At the MACE-MPA-0 (machine-learned potential) level, HfTi5N6 (P-6m2) shows an elastic tensor component C44 of 132.3 GPa, a Poisson's ratio (Hill) of 0.232, an aggregate compressional wave velocity VP of 8.383 km s⁻¹, a transverse acoustic velocity vT in polycrystalline form of 4.951 km s⁻¹ and a Debye temperature from elastic constants of 762.0 K.

As measured, GaF3 (R-3c) has a volume of 11.77 Å³/atom (293 K, diffraction). According to PET-OMat-S (machine-learned potential), GaF3 (R-3c) has an average volume per atom of 12 Å³ per atom.

When TaC (Fm-3m) is measured, the C44 is 153 GPa (B1, single crystal, ultrasonics). According to PBE, rock-salt TaC (Fm-3m) has an elastic tensor component C44 of 182.0 GPa.

According to PBEsol, ordered In0.2Ga0.4Al0.4Sb (Imm2) (+2% biaxial strain in the (100) plane) has an a-axis lattice constant of 4.347 angstrom, a lattice constant b of 4.489 angstrom, a lattice constant c of 31.66 angstrom, a calculated density of 4.930 g/cm³, an avg. NN distance rNN of 2.697 angstrom and a shortest Sb nearest-neighbour distance of 2.670 angstrom.

According to r²SCAN, ordered AlP0.25As0.75 (Pmm2) (+1.5% biaxial strain in the (001) plane) has a longest Al bond length in the first coordination shell of 2.477 angstrom and a strain perpendicular to the (001) plane of -1.464 %.

At the PBEsol level, CrGe2S3 (Immm) shows an electronic density of states near the Fermi level (within about 0.2 eV) of 0.262 states/eV per atom, a spin polarization near the Fermi level of 99.67 % and a maximum local spin moment of 3.501 Bohr magnetons.

Experimentally, AlSb (F-43m) has a volume of 28.86 Å³/atom (diffraction). At the PET-MAD-S 1.6 (machine-learned potential) level, AlSb (P4/mmm) shows an average volume per atom of 24 Å³ per atom.

According to PBEsol, ordered GeTe0.25Se0.75 (R3m) (at 8 GPa) has an a-axis lattice constant of 7.720 angstrom, a lattice constant c of 9.484 angstrom, a calculated density of 6.667 g/cm³, an avg. NN distance rNN of 2.670 angstrom, a shortest Ge nearest-neighbour distance of 2.661 angstrom and a longest Ge bond length in the first coordination shell of 2.808 angstrom.